- TaCo2Al (Fm-3m): hybrid DFT (HSE06) near-Fermi-level density of states (DOS, window half-width ≈ 0.4 eV) 0.191 states/eV per atom, degree of spin polarisation around EF 65.85 %, maximum local spin moment 1.349 Bohr magnetons; vs measured: ordered moment 0.75 μB (for Co)
- rock salt cerium monoxide, neutral hydrogen interstitial (Hᵢ), 32-atom cell: hybrid DFT (HSE06) near-Fermi-level density of states (DOS, window half-width ≈ 0.4 eV) 0.515 states/eV per atom
- scandium monotelluride (Fm3̄m): DFT-PBEsol near-Fermi-level density of states (DOS, window half-width ≈ 0.4 eV) 0.755 states/eV per atom
- Ge2BiGaTe5 (R3m), neutral Bi interstitial, 36-atom cell: rVV10 near-Fermi-level density of states (DOS, window half-width ≈ 0.4 eV) 0.372 states/eV per atom
- Cu₂SiSe₃ (Imm2): DFT-PBEsol near-Fermi-level density of states (DOS, window half-width ≈ 0.4 eV) 0.148 states/eV per atom
- Pt₂ZnGa₂ (P3̄m1), silver replacing platinum (Ag_Pt), 5.56% Ag: DFT (r2SCAN) near-Fermi-level density of states (DOS, window half-width ≈ 0.4 eV) 0.296 states/eV per atom
- MnFe₂Ni₂ (R3̄m), copper replacing iron (Cu_Fe), 1 in 14: DFT (r2SCAN) near-Fermi-level density of states (DOS, window half-width ≈ 0.4 eV) 0.714 states/eV per atom, degree of spin polarisation around EF -57.84 %, net μ_spin per cell 73.67 Bohr magnetons, maximum local spin moment 3.670 Bohr magnetons
- barium silicide (P6/mmm), tungsten replacing silicon (W_Si), 1 in 24: DFT-PBEsol near-Fermi-level density of states (DOS, window half-width ≈ 0.4 eV) 0.498 states/eV per atom